With SCAN+rVV10, we obtain for Sr3Fe2O4I2 (space group I4/mmm, no. 139) a density of electronic states g(E) within roughly 0.4 eV on either side of the Fermi level of 0.255 states/eV per atom, a spin polarization near the Fermi level of -74.34 % and a maximum atom-resolved spin moment of 3.571 Bohr magnetons.

Calculations on Nb2WMoSe8 (space group Pmm2) (+2.25% uniaxial strain along [100]) with rev-vdW-DF2 yield a density of electronic states g(E) within roughly 0.4 eV on either side of the Fermi level of 0.432 states/eV per atom, a strain energy of 4.098 meV per atom and a longitudinal stress in uniaxial tension (+) or compression (−) of 2.913 GPa.

Calculations on MoVTe4 (space group P-3m1) (+1% biaxial strain in the (0001) plane) with r2SCAN+rVV10 yield a density of electronic states g(E) within roughly 0.4 eV on either side of the Fermi level of 0.232 states/eV per atom, a spin polarization near the Fermi level of 32.12 %, a maximum atom-resolved spin moment of 1.247 Bohr magnetons, a strain energy of 2.260 meV per atom and a mean biaxial stress (tension positive) of 1.313 GPa.

With DFT-PBEsol, we obtain for Al4Zr2C5 (space group R-3m) (+1.5% biaxial strain in the (10-10) plane, other dimensions held) a density of electronic states g(E) within roughly 0.4 eV on either side of the Fermi level of 0.174 states/eV per atom, a strain energy of 7.340 meV per atom and a mean biaxial stress (tension positive) of 6.498 GPa.

Calculations on Cu2ZnGeTe4 (space group Aem2) with BLYP yield a density of electronic states g(E) within roughly 0.4 eV on either side of the Fermi level of 0.160 states/eV per atom.

With DFT-PBEsol, we obtain for Zr3NiLiCuAl3 (space group P-62c, no. 190) a density of electronic states g(E) within roughly 0.4 eV on either side of the Fermi level of 0.640 states/eV per atom.

With DFT (LDA), we obtain for TiV2NbO8 (space group P2/m, no. 10) a density of electronic states g(E) within roughly 0.4 eV on either side of the Fermi level of 0.554 states/eV per atom, a spin polarization near the Fermi level of 74.60 % and a maximum atom-resolved spin moment of 1.109 Bohr magnetons.

With N12, we obtain for Nb4Ni3PtSi8 (space group I-42m, no. 121) a density of electronic states g(E) within roughly 0.4 eV on either side of the Fermi level of 0.557 states/eV per atom.

Calculations on RhSn2 (space group Cmce) (-2% uniaxial strain along [100]) with DFT (r2SCAN) (remark: doubtful: the average over energy may be far from the value at the Fermi level itself, and can even change the other way) yield a density of electronic states g(E) within roughly 0.4 eV on either side of the Fermi level of 0.362 states/eV per atom.

With LDA (VWN), we obtain for Ga2CrTeO8 (space group Cmmm) a density of electronic states g(E) within roughly 0.4 eV on either side of the Fermi level of 0.199 states/eV per atom, a spin polarization near the Fermi level of 86.16 % and a maximum atom-resolved spin moment of 1.773 Bohr magnetons.

With HISS, we obtain for Ti2TaNbNi2Al10 (space group I4/mmm) a density of electronic states g(E) within roughly 0.4 eV on either side of the Fermi level of 0.309 states/eV per atom, a spin polarization near the Fermi level of -40.52 % and a maximum atom-resolved spin moment of 1.385 Bohr magnetons.

Calculations on Zr4HfTaMo2C8 (space group C2/m, no. 12) ((001) in-plane biaxial strain of -2%) with DFT-PBEsol yield a density of electronic states g(E) within roughly 0.4 eV on either side of the Fermi level of 0.320 states/eV per atom, a strain energy of 17.05 meV per atom and a mean biaxial stress (tension positive) of -11.88 GPa.

Calculations on NiCu3Al8 (space group C222, no. 21) (at a pressure of 12 GPa) with DFT-PBEsol yield a density of electronic states g(E) within roughly 0.4 eV on either side of the Fermi level of 0.358 states/eV per atom.

Calculations on NbMoWReSe8 (space group Pmm2, no. 25) (+1.5% equibiaxial strain in (010), other strain components zero) with rVV10 yield a density of electronic states g(E) within roughly 0.4 eV on either side of the Fermi level of 0.469 states/eV per atom, a strain energy of 5.156 meV per atom and a mean biaxial stress (tension positive) of 2.566 GPa.

Calculations on TaPt3Se8 (space group C2/m) (at 4 GPa) with rVV10 yield a density of electronic states g(E) within roughly 0.4 eV on either side of the Fermi level of 0.366 states/eV per atom.

Calculations on cobalt(II) oxide (CoO) (space group F-43m, no. 216) (moments aligned ↑↑↓↓) with DFT (LDA) yield a density of electronic states g(E) within roughly 0.4 eV on either side of the Fermi level of 1.196 states/eV per atom, a maximum atom-resolved spin moment of 1.407 Bohr magnetons and a ΔE with respect to the parallel-spin start of 1.157 meV per Co atom. Measurements on CoO (NaCl type, Fm-3m) find an ordered moment of 3.8 μB (for Co, extrapolated to 0 K).

With DFT-PBEsol, we obtain for NbMoTi2O8 (space group C222, no. 21) (remark: doubtful: the average over energy may be far from the value at the Fermi level itself, and can even change the other way) a density of electronic states g(E) within roughly 0.4 eV on either side of the Fermi level of 0.444 states/eV per atom.

With DFT (r2SCAN), we obtain for Pd2CuSn (space group Pmma, no. 51) a density of electronic states g(E) within roughly 0.4 eV on either side of the Fermi level of 0.431 states/eV per atom.

Calculations on BaMn2Ge2 (space group I4/mmm, no. 139) (AFM, alternating (110) planes) with DFT-PBEsol yield a density of electronic states g(E) within roughly 0.4 eV on either side of the Fermi level of 1.031 states/eV per atom, a maximum atom-resolved spin moment of 2.507 Bohr magnetons and an energy difference ΔE with respect to the ferromagnetically initialised state of 207.6 meV per Mn atom. Experimentally, BaMn2Ge2 (I4/mmm) has an ordered moment of 3.66 μB (for Mn, 2 K, neutron powder diffraction).

With DFT-PBEsol, we obtain for ZrCr2Pd9 (space group P4/mmm, no. 123) a density of electronic states g(E) within roughly 0.4 eV on either side of the Fermi level of 0.929 states/eV per atom, a spin polarization near the Fermi level of 48.70 % and a maximum atom-resolved spin moment of 2.874 Bohr magnetons.

With r2SCAN-L, we obtain for Pt2NiZn (space group Pmmm) (spins ferromagnetic) a density of electronic states g(E) within roughly 0.4 eV on either side of the Fermi level of 0.819 states/eV per atom, a spin polarization near the Fermi level of -54.71 % and a maximum atom-resolved spin moment of 0.878 Bohr magnetons.

Calculations on Sn5Pb4Si3 (space group P3m1, no. 156) (at a pressure of 2 GPa) with DFT-PBEsol yield a density of electronic states g(E) within roughly 0.4 eV on either side of the Fermi level of 0.240 states/eV per atom.

With hybrid DFT (HSE06), we obtain for TiNb11 (space group Cmmm) (-1% uniaxial strain along [100]) a density of electronic states g(E) within roughly 0.4 eV on either side of the Fermi level of 1.173 states/eV per atom.

With optB86b-vdW, we obtain for PtV2SnS8 (space group P2/m, no. 10) a density of electronic states g(E) within roughly 0.4 eV on either side of the Fermi level of 0.549 states/eV per atom, a spin polarization near the Fermi level of 55.64 % and a maximum atom-resolved spin moment of 1.144 Bohr magnetons.